{"compound": "cubic indium nitride", "system": "(001) biaxial strain, ε = -1.6%", "method": "DFT (PBE)", "remark": "without LO-TO splitting", "highest optical phonon frequency at Γ [cm^-1]": 452, "expt.": "InN (F-43m): highest zone-centre phonon = 457 cm⁻¹ (film, Raman scattering)"}
{"compound": "monoclinic Mo3WS5Se3", "space_group": "Pm", "method": "PBE+D3(BJ)", "mean atomic volume [Å^3/atom]": 18.3}